formula  space group  system  theory  shear sound speed (polycrystalline) [km/s]  elastic Debye temperature θ<sub>D</sub> [K]  observed
orthorhombic Cs<sub>2</sub>MgSi  Cmcm, orthorhombic  -  SOGGA  1.333  130.2  -
Co2B  P63/mmc  -  PBEsol  3.669  594.4  -
tetragonal Ni<sub>9</sub>GaGe<sub>2</sub>  I4/mmm, tetragonal  I4/mmm chemical order, 67% hetero-pairs  SevenNet-l3i5 (machine-learned potential)  2.768  411.3  -
monoclinic K<sub>3</sub>BP<sub>2</sub>  C2/c, monoclinic  -  PBEsol  2.107  231.1  -
tetragonal Fe<sub>2</sub>AuCo<sub>2</sub>NiGa<sub>2</sub>  P-4m2, tetragonal  -  PBEsol  2.419  351.8  -
hexagonal FeGa<sub>2</sub>Al<sub>6</sub>  P-62m, hexagonal  -  PBEsol  3.325  443.2  -
Ga4Al3N4As3  Imm2  -  PBEsol  3.396  457.4  -
tetragonal CaLaMn<sub>4</sub>Ge<sub>4</sub>  P4/mmm, tetragonal  -  PBEsol  2.920  375.1  -
orthorhombic CsKZnPb  Ama2, orthorhombic  -  PBEsol  1.087  106.2  -
Fe2NiPd  P4/mmm  -  PBEsol  3.164  459.2  -
orthorhombic Mg<sub>2</sub>Cd<sub>2</sub>S<sub>3</sub>Se  Cmm2, orthorhombic  -  PBEsol  2.110  243.8  -
orthorhombic PtPd  Pmmn, orthorhombic  -  r2SCAN  1.786  243.3  -
PbMgSSe  R3m  R3m order with 25% unlike pairs  SevenNet-0 (machine-learned potential)  1.998  231.7  -
NbO2  I41/amd  -  PBEsol  4.173  610.8  NbO2 (I41/a): Debye temperature = 591 K (single crystal, 295 K, from elastic constants, ultrasonic pulse transit times); NbO2 (tetragonal, I41/a): transverse speed of sound = 4.069 km/s (298 K, Hill average from single-crystal constants, ultrasonic pulse)
trigonal Ga<sub>3</sub>Al<sub>3</sub>P<sub>4</sub>N<sub>2</sub>  P3m1, trigonal  -  r2SCAN  4.080  526.4  -
tetragonal Ti<sub>2</sub>WCr<sub>3</sub>  P4/mmm, tetragonal  -  PBEsol  2.789  392.0  -
orthorhombic CsKHgPb  Ama2, orthorhombic  -  PBEsol  0.944  90.54  -
rhombohedral Ag<sub>2</sub>Cu<sub>5</sub>  R-3m, rhombohedral  -  PBEsol  2.144  305.4  -
monoclinic MgCdB<sub>4</sub>  Cm, monoclinic  -  PET-MAD-S 1.6 (machine-learned potential)  4.148  632.5  -
monoclinic Pd<sub>6</sub>PbSb  Cm, monoclinic  -  MACE-MPA-0 (machine-learned potential)  1.862  241.8  -
trigonal Nb<sub>6</sub>PdGa  P-3, trigonal  -  MACE-MPA-0 (machine-learned potential)  2.752  352.8  -
orthorhombic Ta<sub>3</sub>W  Immm, orthorhombic  -  PBEsol  2.126  276.1  -
Cu3AsS4  Pc  -  PET-OMat-S (machine-learned potential)  2.068  261.3  Cu3AsS4 (phase not stated): transverse speed of sound = 3.3 km/s (298 K, ultrasound)
orthorhombic Ag<sub>3</sub>BrI<sub>2</sub>  Imm2, orthorhombic  -  PBEsol  0.996  106.2  -